Simulation summary

MACE-MPA-0 (machine-learned potential) predicts that Cs2SbNbO6 (P4/mmm) has an average volume per atom of 14.6 Å³ per atom. DFT (PBEsol) gives Si$_{2}$GeO$_{6}$ (C222) (P = 5 GPa) an average volume per atom of 14.1 Å³ per atom. DFT (PBE) gives BC8 germanium (under biaxial strain of -1.5% in the (110) plane) an average volume per atom of 21.8 Å³ per atom. Measurements on unstrained Ge (Fd-3m) find a volume of 22.63 Å³/atom (diffraction). DFT (PBEsol) gives ordered Sc$_{0.5}$Al$_{0.5}$N (R3m) an average volume per atom of 12.4 Å³ per atom. r2SCAN+D3(BJ) predicts that CdCl2-type cadmium(II) bromide (R-3m) has an average volume per atom of 29.0 Å³ per atom. DFT (PBEsol) predicts that ordered Sc$_{0.5}$Ga$_{0.5}$N (R-3m) has an average volume per atom of 10.3 Å³ per atom. DFT (PBEsol) predicts that WMoCSi (P3m1) has an average volume per atom of 12.4 Å³ per atom. DFT-LDA predicts that CoNiGe2 (P21) has an average volume per atom of 12.0 Å³ per atom. PET-MAD-S 1.6 (machine-learned potential) gives InAlAsN (Pmm2) (remark: doubtful: it relaxed to a cell whose proportions differ from the given one's by over 8%) an average volume per atom of 18.3 Å³ per atom. SevenNet-l3i5 (machine-learned potential) predicts that ordered In$_{0.5}$Ga$_{0.5}$N (Cm) (-1% uniaxial strain parallel to [010]) has an average volume per atom of 13.8 Å³ per atom. WC predicts that TaNbN2 (Cm) has an average volume per atom of 10.7 Å³ per atom. MACE-MPA-0+D3(BJ) (machine-learned potential) predicts that ordered Hf$_{0.5}$Zr$_{0.5}$O$_{2}$ (P-4m2) (under biaxial strain of +2.4% in the (001) plane) has an average volume per atom of 11.8 Å³ per atom.